Ta$_{3}$Cs$_{2}$I$_{5}$Br$_{4}$ in C2/m, No. 12, start: r²SCAN; G₀W₀@r2SCAN; smallest vertical quasi-particle gap at the G₀W₀ level with an r²SCAN reference 2.43 eV; energy of the minimum direct gap above E$_{g}$ in r²SCAN-based G₀W₀ 0.06 eV
TlF2 in P21/c, start: r²SCAN; G₀W₀@r2SCAN; smallest vertical quasi-particle gap at the G₀W₀ level with an r²SCAN reference 4.52 eV; energy of the minimum direct gap above E$_{g}$ in r²SCAN-based G₀W₀ 0.28 eV
irarsite (IrAsS) in P2$_{1}$3, No. 198, start: r²SCAN; G₀W₀@r2SCAN; smallest vertical quasi-particle gap at the G₀W₀ level with an r²SCAN reference 2.74 eV; energy of the minimum direct gap above E$_{g}$ in r²SCAN-based G₀W₀ 0.58 eV
beta-GaSe in P6$_{3}$/mmc, No. 194; G₀W₀@r2SCAN; smallest vertical quasi-particle gap at the G₀W₀ level with an r²SCAN reference 2.21 eV; energy of the minimum direct gap above E$_{g}$ in r²SCAN-based G₀W₀ 0.00 eV [expt.: smallest direct gap = 1.97 eV (powder, diffuse reflectance)]
cesium telluride (Cs$_{2}$Te$_{3}$) in Cmc2$_{1}$, No. 36, start: r²SCAN; G₀W₀@r2SCAN; smallest vertical quasi-particle gap at the G₀W₀ level with an r²SCAN reference 1.50 eV; energy of the minimum direct gap above E$_{g}$ in r²SCAN-based G₀W₀ 0.06 eV
cesium mercury chloride (CsHgCl$_{3}$) in I4/mcm, No. 140, start: r²SCAN; G₀W₀@r2SCAN; smallest vertical quasi-particle gap at the G₀W₀ level with an r²SCAN reference 2.03 eV; energy of the minimum direct gap above E$_{g}$ in r²SCAN-based G₀W₀ 0.15 eV
cesium aluminum titanium oxide (CsAlTiO$_{4}$) in F-43m, No. 216, start: r²SCAN; G₀W₀@r2SCAN; smallest vertical quasi-particle gap at the G₀W₀ level with an r²SCAN reference 6.93 eV; energy of the minimum direct gap above E$_{g}$ in r²SCAN-based G₀W₀ 0.06 eV
zinc hafnium tantalum nitride (Zn$_{3}$HfTaN$_{5}$) in P2$_{1}$, No. 4, start: r²SCAN; G₀W₀@r2SCAN; smallest vertical quasi-particle gap at the G₀W₀ level with an r²SCAN reference 4.10 eV; energy of the minimum direct gap above E$_{g}$ in r²SCAN-based G₀W₀ 0.50 eV